strontium cobalt tantalum oxide Sr4CoTaO8 [Cmmm, #65] by PBE+U => lattice parameter a 5.509 Å, b 12.77 Å, lattice parameter c 5.492 Å
ordered PtNiGe0.5Si1.5 [Pm, #6], under biaxial strain of -1.6% in the (010) plane by GGA-PBEsol => lattice parameter a 5.313 Å, b 3.585 Å, lattice parameter c 5.708 Å, density 10.15 g/cm³, mean nearest-neighbour (NN) spacing 2.365 Å, shortest Ni–X distance (X in the first shell) 2.350 Å
ordered Ni2Hf0.5Zr0.5Si2 [Cmmm, #65] by GGA-PBEsol => lattice parameter a 5.266 Å, b 9.613 Å, lattice parameter c 5.264 Å, density 7.688 g/cm³, mean nearest-neighbour (NN) spacing 2.369 Å, shortest Zr–X distance (X in the first shell) 2.872 Å
InVS2Se2 [P-6m2] by PBE+D3(BJ) => lattice parameter a 3.359 Å, lattice parameter c 12.31 Å, density 5.356 g/cm³, mean nearest-neighbour (NN) spacing 2.563 Å
Mg2MnSe3 [C2/m], +1% biaxial strain in the (100) plane by GGA-PBEsol => lattice parameter a 6.648 Å, b 11.58 Å, lattice parameter c 3.802 Å, density 4.705 g/cm³, mean nearest-neighbour (NN) spacing 2.696 Å, shortest Mn–X distance (X in the first shell) 2.681 Å
tetragonal Ba-122 [I4/mmm, #139], under biaxial strain of -2.25% in the (110) plane by GGA-PBE (remark: doubtful) => lattice parameter a 3.955 Å, lattice parameter c 12.34 Å, density 6.868 g/cm³, mean nearest-neighbour (NN) spacing 2.515 Å, shortest As–X distance (X in the first shell) 2.310 Å, longest center-to-vertex distance in the As coordination polyhedron 2.310 Å [experimental value: unstrained BaFe2As2 (tetragonal ThCr2Si2-type, I4/mmm): a = 3.962, c = 13.017 Å (powder, 297 K, X-ray diffraction)]
ordered GaTe0.25Se0.75 [P3m1, #156], uniaxial [1-100] strain of -0.75% by PBE+D3(BJ) => lattice parameter a 3.838 Å, lattice parameter c 32.21 Å, density 5.174 g/cm³, mean nearest-neighbour (NN) spacing 2.489 Å, shortest Ga–X distance (X in the first shell) 2.443 Å, longest center-to-vertex distance in the Ga coordination polyhedron 2.620 Å
Tc2Al intermetallic [I4/mmm, #139], uniaxial [001] strain of -0.75% by GGA-PBEsol => lattice parameter a 2.959 Å, lattice parameter c 9.398 Å, density 8.989 g/cm³, mean nearest-neighbour (NN) spacing 2.598 Å, shortest Tc–X distance (X in the first shell) 2.582 Å, longest center-to-vertex distance in the Tc coordination polyhedron 3.187 Å [experimental value: unstrained Tc2Al (I4/mmm): density = 8.895 g/cm³ (X-ray); unstrained Tc2Al (MoSi2 type, I4/mmm): a = 2.977, c = 9.476 Å]
CuPt-ordered In0.5Ga0.5Sb, under biaxial strain of -2.4% in the (0001) plane by GGA-PBE => lattice parameter a 4.425 Å, lattice parameter c 22.52 Å, density 5.582 g/cm³, mean nearest-neighbour (NN) spacing 2.711 Å, shortest Sb–X distance (X in the first shell) 2.681 Å, longest center-to-vertex distance in the Sb coordination polyhedron 2.850 Å
Al4Ga4N5P3 [Pm, #6], uniaxial [001] strain of -1.5% by GGA-PBE => lattice parameter a 4.830 Å, b 3.437 Å, lattice parameter c 13.76 Å, density 3.995 g/cm³, mean nearest-neighbour (NN) spacing 2.002 Å, shortest Ga–X distance (X in the first shell) 1.971 Å
ordered Mg0.5Zn0.5O [P3m1, #156], under biaxial strain of +0.5% in the (0001) plane by GGA-PBE => lattice parameter a 3.316 Å, lattice parameter c 5.180 Å, density 4.095 g/cm³, mean nearest-neighbour (NN) spacing 2.000 Å, shortest Zn–X distance (X in the first shell) 2.012 Å, longest center-to-vertex distance in the Zn coordination polyhedron 2.012 Å
zinc metastannate (ZnSnO3) [R32, #155], under biaxial strain of +1% in the (0001) plane by GGA-PBEsol => lattice parameter a 5.330 Å, lattice parameter c 14.10 Å, density 6.666 g/cm³, mean nearest-neighbour (NN) spacing 2.042 Å, shortest Sn–X distance (X in the first shell) 2.048 Å, longest center-to-vertex distance in the Sn coordination polyhedron 2.149 Å